{"compound": "Pd9InPb2", "space_group": "P-3m1", "method": "DFT (PBEsol)", "volume per atom [Å^3/atom]": 16.2}
{"compound": "1T''-VTe2", "space_group": "C2/m", "method": "rev-vdW-DF2", "volume per atom [Å^3/atom]": 24.2}
{"compound": "PbHfSi2O8", "space_group": "P3", "method": "DFT (PBEsol)", "volume per atom [Å^3/atom]": 21.1}
{"compound": "rhombohedral CrCl3", "method": "r2SCAN+rVV10", "volume per atom [Å^3/atom]": 21.9, "experimental value": "CrCl3 (P3212): volume = 22.60 Å³/atom (diffraction)"}